{"formula": "Co3YB2", "sg": "P6/mmm", "xc": "HSE06 hybrid DFT", "mean atomic volume [Å³ per atom]": 10.5, "measured": "volume 11.11 Å³/atom (diffraction)"}
{"formula": "In2SiO", "sg": "I-42d", "xc": "HSE06 hybrid DFT", "mean atomic volume [Å³ per atom]": 21.2}
{"formula": "NiCoZr2", "sg": "P21/m", "case": "external pressure of 8 GPa", "xc": "DFT (PBEsol)", "mean atomic volume [Å³ per atom]": 15.1}
{"formula": "In3HfLi2", "sg": "P4/mmm", "xc": "r2SCAN meta-GGA", "mean atomic volume [Å³ per atom]": 19.5}
{"formula": "AuSr2As", "sg": "R3m", "xc": "MACE-MPA-0 (machine-learned potential)", "mean atomic volume [Å³ per atom]": 33.1}
{"formula": "ZnMgNaBO3Br2", "sg": "R3", "xc": "r2SCAN meta-GGA", "mean atomic volume [Å³ per atom]": 21.2}
{"formula": "Be2SrBa3As4", "sg": "Cm", "xc": "DFT (PBEsol)", "mean atomic volume [Å³ per atom]": 28.4}
{"formula": "GaZnCoAg", "sg": "F-43m", "xc": "HSE03", "mean atomic volume [Å³ per atom]": 14.8}
{"formula": "GaB3N3As", "sg": "R3m", "xc": "r2SCAN+rVV10", "mean atomic volume [Å³ per atom]": 9.1}
{"formula": "B2 CoGa", "sg": "Pm-3m", "case": "+2% biaxial strain in the (111) plane", "xc": "r2SCAN meta-GGA", "mean atomic volume [Å³ per atom]": 11.8, "measured": "unstrained CoGa (Pm-3m): volume 11.92 Å³/atom (diffraction)"}
{"formula": "LaInNa2IBr5", "sg": "P1", "xc": "r2SCAN meta-GGA", "mean atomic volume [Å³ per atom]": 36.0}
{"formula": "CaCsCl3", "sg": "P4/mbm", "xc": "r2SCAN+D4+SOC", "mean atomic volume [Å³ per atom]": 31.3}